We ran r2SCAN on the (010) face of IrSi (iridium monosilicide) (No. 14) (15.9 Å slab) and found that its workfunction is 4.75 eV. Measurements on IrSi (Pnma) find a work function of 5.08 eV (photoemission in UHV).
We ran PBEsol on Mg substituting for Ag (5-fold site) in La2Ag3InAl4 (P-4m2) (1 in 12) and found that its energy of substitution is 0.91 eV.
When AlGaInTe$_{4}$ (No. 82) is calculated with PBEsol, the theoretical E$_{g}$ is 0.00 eV.
We ran LDA on the (010) face of CdTe$_{3}$Zn$_{2}$ (No. 44) (19.7 Å slab) (remark: doubtful: it includes the strain energy of another functional's geometry) and found that its surface formation energy is 0.40 J m-2.